We ran PBEsol+D3(BJ) on GaAl4P2As3 (space group I-4m2) and found that its calculated E$_g$ is 1.39 eV.
We ran HSE06 on Ag$_2$CuF$_4$ (space group No. 64) (+0.5% equibiaxial strain in (001)) (remark: doubtful: the step to a band edge, which was taken from another method's bands, may not hold here) and found that its calculated E$_g$ is 2.61 eV.
When SiO2 (space group P21/c) (-0.75% biaxial strain in the (100) plane) is calculated with r2SCAN, the calculated E$_g$ is 6.41 eV. In the lab, SiO2 (P3221) shows an optical gap of 8.5 eV (the onset of absorption, not the exciton's peak, at 80 K, by optical absorption, on a single crystal).
When Ba$_2$Ga$_3$Ge (space group No. 44) is calculated with MS-B86bl, the calculated E$_g$ is 0.00 eV.